Simulation summary

Formula; Symmetry; Case; Method; Volume [A^3/atom]; measured
IrSn2; Fm-3m; +1.5% biaxial strain in the (110) plane; PET-MAD-S 1.6 (machine-learned potential); 21.8; unstrained IrSn2 (Fm-3m): volume = 21.22 Å³/atom (diffraction)